Simulation summary

compound	symmetry	system	functional	remark	result	expt.
tetragonal CsPb2Br5	I4/mcm	K substituting for Cs, 1 in 4	GGA-PBE	-	calculated widest band gap in the vicinity of the Fermi level 3.041 eV; calculated electronic gap between occupied and empty levels 3.041 eV	undoped CsPb2Br5 (tetragonal layered, I4/mcm): optical gap 3.54 eV (powder, solid-state electronic absorption)
Sb2Te3	-	sheet	HSE06	-	calculated widest band gap in the vicinity of the Fermi level 1.070 eV; calculated electronic gap between occupied and empty levels 1.070 eV	-
TiMoN2	P-3m1	(10-10) surface, 7.3 Å film	LDA	-	density of electronic states g(E) within roughly 0.2 eV on either side of the Fermi level 0.570 states/eV per atom	-
orthorhombic ordered Hf0.5Ti0.5Si	Pmn21	-	GGA-PBE	-	density of electronic states g(E) within roughly 0.2 eV on either side of the Fermi level 0.274 states/eV per atom	-
B2 PtAl	Pm-3m	(110) surface, 17.3 Å film	GGA-PBE	doubtful: it includes the strain energy of another functional's geometry	surface energy per unit area 0.90 J m-2	-
hexagonal ZrNbN2(11-20) surface	P-6m2	6.1 Å thick film	GGA-PBEsol	-	average nearest-neighbor distance ⟨dNN⟩ 2.089 Å; separation of the film's two opposite outermost atomic planes 4.553 Å; shortest interatomic distance 2.001 Å	-
MnP-type NiSi(100) surface	Pnma	10.2 Å thick film	GGA-PBEsol	-	average nearest-neighbor distance ⟨dNN⟩ 2.262 Å; separation of the film's two opposite outermost atomic planes 9.195 Å; shortest interatomic distance 2.225 Å	-
hexagonal FeBC(10-10) surface	P63mc	9.4 Å thick film	GGA-PBEsol	doubtful: the cells may differ in a second way, such as a distortion that only some of them made, so their differences needn't come from the stated change	magnetic moment 0.86 μ_B/atom	-
alpha-GeSe	Pnma	sheet, 4 layers	r²SCAN	-	calculated bandgap energy 1.04 eV	GeSe (Pnma): band gap 1.26 eV (nanostructure, 4 layers, diffuse reflectance)
monoclinic ordered Cs0.75Rb0.25GaS2	C2	-	r²SCAN	doubtful	CBM effective mass 0.34 m_0	-
norsethite BaMgC2O6(11-20) surface	R-3m	10.2 Å thick film	GGA-PBE	-	valence band maximum below the vacuum level 6.44 eV	-
cubic Zr6Co7Al16	Fm-3m	-	GGA-PBEsol	-	cell length a 11.94 Å	-